Computed values

According to PBE+D3, Li₂InSb (P4/mmm) has a volume per atom of 19.8 A^3/atom.
According to MACE-MPA-0 (machine-learned potential), Pb2SeS (P4/mmm) (1 + 1 superlattice) has a volume per atom of 28.8 A^3/atom.
At the PET-MAD-S 1.6 (machine-learned potential) level, Y₂Ag₂MgSn (P3m1) ((2,2) superlattice) shows a volume per atom of 23.5 A^3/atom.
At the PBE level, InAlSbAs (Pm) ((2,2) superlattice) shows a volume per atom of 29.7 A^3/atom.
At the PBEsol level, HfTiB₂ (Pmc2₁) shows a volume per atom of 11.6 A^3/atom.
At the PBE+U level, manganous sulfate (MnSO₄) (Cmcm) shows a volume per atom of 12.3 A^3/atom. When it is measured, the volume is 12.09 Å³/atom (diffraction).
At the PET-OMAD-S (machine-learned potential) level, SnGeSe₂ (Cmc2₁) shows a volume per atom of 24.5 A^3/atom.
At the PBEsol level, paraelectric lithium metatantalate shows a volume per atom of 10.6 A^3/atom. As measured, LiTaO3 (R3c) has a volume of 10.56 Å³/atom (diffraction).
At the PBEsol level, TaNbO₄F₂ (Pmmm) ((3,3) superlattice) shows a volume per atom of 15.1 A^3/atom.
According to rev-vdW-DF2, Sn₂SeS (Pmc2₁) ((1,1) superlattice) has a volume per atom of 26.1 A^3/atom.
At the PET-MAD-S 1.6 (machine-learned potential) level, ZrMoN₂ (P6̄m2) shows a volume per atom of 11.1 A^3/atom.
According to rev-vdW-DF2, Mo2W2S4Se3Te (Pm) (1 + 1 superlattice) has a volume per atom of 19.8 A^3/atom.
At the PET-OMAD-S (machine-learned potential) level, Li4Hf2TaV (Pmm2) (2 + 2 superlattice) shows a volume per atom of 17.8 A^3/atom.
At the PBE level, Hg₂SSe (P4̄m2) shows a volume per atom of 28.9 A^3/atom.
According to PBE, LuSbPNF2 (Pm) (2 + 2 superlattice) has a volume per atom of 18.3 A^3/atom.
According to PET-MAD-S 1.6 (machine-learned potential), 4H hexagonal metallic silver has a volume per atom of 17.5 A^3/atom. Measurements on it find a volume of 18.04 Å³/atom (diffraction).
According to PBE, hafnium titanate (HfTiO₄) (I4̄m2) ((1,1) superlattice) has a volume per atom of 12.9 A^3/atom.
At the PBEsol level, Si₃GeSn₂ (I4̄m2) shows a volume per atom of 25.0 A^3/atom.
According to PBEsol, CoRhNi2Cu2 (Pmm2) (2 + 2 superlattice) has a volume per atom of 11.3 A^3/atom.
At the SevenNet-0 (machine-learned potential) level, Sc₂GaN₃ (I4/mmm) shows a volume per atom of 10.9 A^3/atom.
According to PBEsol, Zr₂Ta₂C₂PN (P4/mmm) ((1,1) superlattice) has a volume per atom of 12.8 A^3/atom.
At the r²SCAN+D3(BJ) level, SbAsS₂I₂ (Pmc2₁) ((2,2) superlattice) shows a volume per atom of 28.9 A^3/atom.
According to Stillinger-Weber (force field), Cd₃STeSe (Pmm2) ((1,1) superlattice) has a volume per atom of 28.6 A^3/atom.
At the PET-OMAD-S (machine-learned potential) level, MgCdHgTe3 (Imm2) shows a volume per atom of 34.1 A^3/atom.